| Compound | Space group | System | Functional | Volume [Å³ per atom] | experimental value |
|---|---|---|---|---|---|
| tetragonal CaTiO$_{3}$ perovskite | - | +1.6% uniaxial strain along [100] | DFT-PBEsol | 11 | unstrained CaTiO3 (I4/mcm): volume = 11.76 Å³/atom (298 K, diffraction) |
| Ba$_{2}$LaAu | Pmmn | - | DFT-r2SCAN | 45 | - |
| trirutile MgBi$_{2}$O$_{6}$ | - | +3% uniaxial strain along [110] | DFT-PBEsol | 13 | - |
| Rb3RhH6 | Fm-3m | at 1.5 GPa | PET-MAD-S 1.6 (machine-learned potential) | 15 | - |
| Hf$_{4}$C$_{2}$AsS | P-6m2 | -0.5% uniaxial strain along [0001] | DFT-r2SCAN | 15 | - |
| Sr$_{2}$Ti$_{2}$Bi$_{2}$OF$_{2}$ | I4/mmm | - | DFT-PBEsol | 20 | - |
| Ba2GdSbO6 | P4/mmm | P4/mmm order with 67% unlike pairs | MACE-MPA-0 (machine-learned potential) | 16 | - |
| CaO | - | - | rev-vdW-DF2 | 14 | volume = 13.91 Å³/atom (diffraction) |